First-principles data

According to GGA-PBEsol, tetragonal LaNi2Ge2 (I4/mmm, no. 139) has a density of states within about 0.2 eV of the Fermi energy of 0.783 states/eV per atom, an orientationally averaged unscreened plasma frequency of 4.527 eV, a Drude ħω_p (ab-plane component) of 4.120 eV, a Drude plasma frequency for light polarized along c of 5.246 eV, a mean ρ_0 × λ over crystal directions of 11.64 10⁻¹⁶ Ω m² and a product of resistivity and electron mean free path in the ab plane of 13.00 10⁻¹⁶ Ω m².
At the SevenNet-0 (machine-learned potential) level, monoclinic Sn2PbSi5 (Pm, no. 6) (ε_biax = +2.4% in the (001) plane) shows an energy relative to the unstrained structure of 5.930 meV/atom and an average in-plane normal stress (+ tensile, − compressive) of 1.442 GPa.
According to HSE06@PBE, InAlO3 (R3m) has a calculated band gap of 2.01 eV.
According to HSE06, cubic PbZrO3 (Pm-3m) has a calculated band gap of 3.48 eV.
At the r²SCAN+SOC level, Pt7Cu (Fm-3m) shows a formation energy from the elements of -0.07 eV atom⁻¹.
According to SCAN, trigonal BaAlSiH (P3m1, no. 156) (remark: without LO-TO splitting) has a highest optical phonon frequency at Γ of 1294 cm^-1.
At the GGA-PBE level, trigonal TaNbWC3 (P3m1, no. 156) (ε_biax = -0.5% in the (0001) plane) shows an atomic volume of 10.9 Å³ per atom.
At the Tersoff (force field) level, rhombohedral Ge5Si9 (R3m, no. 160) (+1.5% [0001] uniaxial strain) shows an atomic volume of 21.1 Å³ per atom.
According to GGA-PBEsol, rhombohedral cesium germanium tribromide (R3m, no. 160) has a lattice parameter along the a axis of 7.738 Å, a lattice parameter c of 9.549 Å, a density of 4.479 g/cm^3 and an average nearest-neighbour interatomic distance of 2.878 Å. In the lab, it shows a = 7.899, c = 9.998 Å (powder X-ray diffraction).
At the TPSS level, monoclinic LaBi3O8 (Cm, no. 8) (remark: doubtful: it includes the strain energy of another functional's geometry) shows a formation energy from the elements of -1.50 eV atom⁻¹.
According to HSE06@PBE, trigonal In3GaAl2N6 (P3m1, no. 156) (+1.6% [11-20] uniaxial strain) has a calculated min. direct gap of 1.277 eV.
At the rVV10 level, WO2 (P63/mmc) shows an isotropic shear modulus μ (Hill approximation) of 60.76 GPa, a polycrystalline Young's modulus (Hill) of 154.3 GPa, a C11 of 503.3 GPa, a C12 of 168.4 GPa and a C13 of 14.56 GPa.
At the r²SCAN level, fcc cobalt shows a density of states within about 0.2 eV of the Fermi energy of 0.649 states/eV per atom, an average electron speed at the Fermi level of 5.396 10⁵ m/s, an electron spin polarization in an energy window around E_F of -60.70 % and a largest on-site spin moment of 1.907 μ_B. In experiments on Co (cubic close-packed (fcc), nanocrystalline, Fm-3m), the ordered moment is 1.8 μB (film, 21.6 nm, for Co, 300 K, SQUID magnetometry).
At the GGA-PBEsol level, cubic Cu2IrGa (Fm-3m, no. 225) shows a formation energy from the elements of 0.02 eV atom⁻¹.
At the PBEsol+U level, orthorhombic SrY (Cmmm, no. 65) shows a calculated band gap of 0.00 eV.
According to r²SCAN, tetragonal ordered PbS0.5Te0.5 (P4/mmm, no. 123) has a calculated min. direct gap of 0.310 eV.